formula	space group	case	functional	remark	result	expt.
ordered Sn₀.₅Si₀.₅C	P3m1	neutral vacancy on the Sn sublattice (site 3 of 3), simulation box of 36 atoms	RPBE	doubtful: the moment doesn't fit the electron count, so bands are partly filled on this k-mesh	net spin magnetization integrated over the cell 2.172 μB; largest on-site spin moment 0.378 μB	-
MnP-type NiSi	Pnma	(100) facet, slab thickness = 5.1 Å	DFT (PBEsol)	-	surface energy per unit area 2.4 J/m2	-
TiVO4	I-4m2	-	HSE03	-	largest on-site spin moment 0.891 μB	-
Cd₅PbS₅Te	Cm	-	DFT (PBEsol)	-	cell volume per atom 27 Å³/atom	-
Ni	Fm3̄m	(110) facet, slab thickness = 11.0 Å	DFT-LDA	doubtful: it includes the strain energy of another functional's geometry	surface energy per unit area 3.4 J/m2	Ni (Fm-3m): mean surface energy 1.86 J/m² (in ultra high vacuum or helium)
FeLaBi₂O₆	R3	-	WC	doubtful: it includes the strain energy of another functional's geometry	E_f -1.7 eV atom⁻¹	-
sinoite (Si₂N₂O)	-	(110) facet, slab thickness = 4.7 Å	RPBE	-	calculated lowest direct bandgap 3.516 eV	-
InAl2N3	P3m1	Ga substituting for Al (site 2 of 4), 1 in 12	DFT (PBEsol)	-	energy of substitution 1.7 eV	-
Al₂NiCo	C2/m	substitutional Zn on the Ni site, (001)-oriented, in-plane biaxial strain of +0.5%, 1 of 8 sites doped	DFT (PBEsol)	-	a 5.731 Å; lattice constant b 11.54 Å; unit cell dimension c 2.821 Å; average nearest-neighbor distance at the 14-coordinate dopant site 2.672 Å; atomic volume change ΔΩ/Ω_0 0.904 %	-
WZrC	P3m1	(112̄0) facet, slab thickness = 7.8 Å	DFT (PBEsol)	-	workfunction 3.4 eV	-
zinc-blende InAs	F4̄3m	substitutional Se on the As site, substituted fraction x = 1/16	SevenNet-0 (machine-learned potential)	-	energy of substitution -0.4 eV	-
CuPt-ordered InAs₀.₅Sb₀.₅	-	(112̄0) facet, slab thickness = 4.5 Å	DFT (PBEsol)	-	average nearest-neighbor distance ⟨d_NN⟩ 2.647 Å; slab thickness between the outermost nuclei 3.096 Å; separation of the closest pair of atoms 2.594 Å	-
ordered Ba₀.₅Sr₀.₅Cl₂	P4/mmm	(101) facet, slab thickness = 16.3 Å	PBEsol+D3	-	calculated lowest direct bandgap 5.498 eV	-
ordered Mg₀.₁₂₅Cd₀.₁₂₅Zn₀.₇₅O	Pm	-	DFT (r2SCAN)	-	calculated energy band gap 1.2 eV	-
Hf2ZrSn3N8	P1	neutral N vacancy (site 5 of 8), 28-atom cell	DFT (r2SCAN)	-	net spin magnetization integrated over the cell 1 μB; largest on-site spin moment 0.097 μB	-
Al₂GaN₃	Cmc2₁	-	DFT (PBE)	-	calculated energy band gap 3.5 eV	Al2GaN3 (alloy, P63mc): band gap 4.87 eV (film, optical transmittance and reflectance)
YNbO4	P21	-	HSE06@PBE	-	calculated largest energy gap near the Fermi level 4.819 eV; calculated energy gap between occupied and unoccupied states 4.819 eV	YNbO4 (monoclinic fergusonite, C2/c): band gap 4.55 eV (powder, UV-vis diffuse reflectance)
BiSbTe₃	R3m	2D sheet, thickness 1 layer	hybrid DFT (HSE06)	-	calculated energy band gap 1.2 eV	-
ordered GeS₀.₅Se₀.₅	Pmc2₁	2D sheet, 2L	DFT (r2SCAN)	-	ionisation energy 4.9 eV	GeS0.5Se0.5 (alloy, Pnma): ionisation energy 5.6 eV (XPS)
cubic AlSb	-	substitutional Pb on the Al site, Pb doping level: 25%	DFT (PBEsol)	-	a 6.335 Å; average nearest-neighbor distance at the 4-coordinate dopant site 2.938 Å; atomic volume change ΔΩ/Ω_0 8.313 %	-
ordered Mg₀.₅Zn₀.₅S₀.₅Se₀.₅	R3m	(112̄0) facet, slab thickness = 4.0 Å	WC	doubtful: it includes the strain energy of another functional's geometry	surface energy per unit area 0.4 J/m2	-
AlBN₂	P3m1	substitutional Si on the Al site, substituted fraction x = 1/9	DFT (PBE)	doubtful: it includes the strain energy of another functional's geometry	energy of substitution 2.6 eV	-
ordered In₀.₂Ga₀.₄Al₀.₄As	Cm	(010) facet, slab thickness = 8.2 Å	PET-OMAD-S (machine-learned potential)	-	surface energy per unit area 0.7 J/m2	-
Ga2Al3As4Sb	R3m	(11-20) surface, 6.2 Å film	optB88-vdW	-	ionisation energy 5.2 eV	-
Co	-	slab cut parallel to the (111) plane, about 8 Å thick, with iron in place of the outermost cobalt	RPBE	-	DOS near E_F (about ±0.2 eV) 1.243 states/eV per atom; spin polarization near the Fermi level -55.64 %; largest on-site spin moment 2.437 μB	-
GeBiSbSe₄	R3m	2D sheet, thickness 1 layer	DFT-LDA	doubtful	ionisation energy 5.7 eV	-
WNbSi₄	Cmmm	(010) facet, slab thickness = 16.1 Å	r2SCAN+rVV10	-	calculated energy band gap 0.0 eV	-
ordered Ta₀.₅Nb₀.₅Al₃	P4/mmm	substitutional Fe on the Al site (next to 8 Al and 4 Ta), substituted fraction x = 1/24	DFT (PBE)	-	DOS near E_F (about ±0.4 eV) 0.289 states/eV per atom; spin polarization near the Fermi level -17.26 %; net spin magnetization integrated over the cell 3.618 μB; largest on-site spin moment 2.707 μB	-
ordered Ge₁.₅Si₁.₅N₄	R3̄m	-	DFT-LDA	-	cell volume per atom 9 Å³/atom	-
ordered In₀.₅Ga₀.₅Se	P3m1	2D sheet, thickness 1 layer	hybrid DFT (HSE06)	doubtful	electron affinity (EA) 4.1 eV	-
3R-MoSSe	R3m	2D sheet, thickness 1 layer	DFT-LDA	-	cleavage energy 0.2 J/m2	-
Al2PSb	R3m	-	DFT (PBE)	-	a 4.139 Å; unit cell dimension c 20.39 Å	-